Simulation summary

[r²SCAN] YZrPd2 (Amm2): heat of formation = -0.8 eV atom⁻¹
[DFT-LDA] HRhSe2 (Pmn2_1): heat of formation = -0.3 eV atom⁻¹
[RPA@r2SCAN] LiVTe2 (P63/mmc): heat of formation = -0.7 eV atom⁻¹
[r2SCAN+rVV10] MgYCo4 (F-43m): heat of formation = -0.1 eV atom⁻¹
[GGA-PBEsol] BaCdOSe (P6_3mc): heat of formation = -1.7 eV atom⁻¹
[r2SCAN-L] CaZr2Ru2 (I4/mmm): heat of formation = -0.2 eV atom⁻¹
[HSE] Sn2Ge3Si3 (Cmm2): heat of formation = 0.1 eV atom⁻¹
[GGA-PBEsol] ZnScSe2 (R-3m): heat of formation = -1.0 eV atom⁻¹
[MACE-MPA-0 (machine-learned potential)] BaBe2P2 (I4/mmm): heat of formation = -0.7 eV atom⁻¹
[GGA-PBEsol] Y2SSe2 (Immm): heat of formation = -2.0 eV atom⁻¹
[GGA-PBEsol] RbLiMg3O4 (Cm): heat of formation = -2.3 eV atom⁻¹
[r²SCAN] rhombohedral perovskite potassium niobate: heat of formation = -2.8 eV atom⁻¹; vs measured: KNbO3 (orthorhombic perovskite, Amm2): formation enthalpy = -1336 kJ/mol (powder, 298 K, oxide melt solution calorimetry with thermochemical cycle)
[OFR2] VRuAgAu (Pmmm) (remark: doubtful): heat of formation = 0.2 eV atom⁻¹
[DFT-LDA] K2PbS2O8 (R-3m): heat of formation = -2.1 eV atom⁻¹
[HSE] CsAlMo2O8 (P-3m1): heat of formation = -2.3 eV atom⁻¹
[optB88-vdW] CaPdGa2Pb (I4mm): heat of formation = -0.5 eV atom⁻¹
[N12] KTl2TaSe4 (I-42m): heat of formation = -0.7 eV atom⁻¹
[PET-OMat-S (machine-learned potential)] Si4Ge3Sn (R3m): heat of formation = 0.1 eV atom⁻¹
[r2SCAN+D3(BJ)] Ba4SbTe2I (I4/mmm): heat of formation = -1.9 eV atom⁻¹
[HSE] WPtNi2 (I-4m2) (remark: doubtful: it includes the strain energy of another functional's geometry): heat of formation = -0.1 eV atom⁻¹
[LAK] Hf3Zn2Sn (P4/mmm): heat of formation = -0.1 eV atom⁻¹
[SCAN+rVV10] ZrPt2S2Se4 (P3m1): heat of formation = -0.9 eV atom⁻¹
[rMS-RPBEl] Ba10CaLa (I4/mmm): heat of formation = 0.1 eV atom⁻¹
[SevenNet-0 (machine-learned potential)] InGaAlN3 (Cm): heat of formation = -0.6 eV atom⁻¹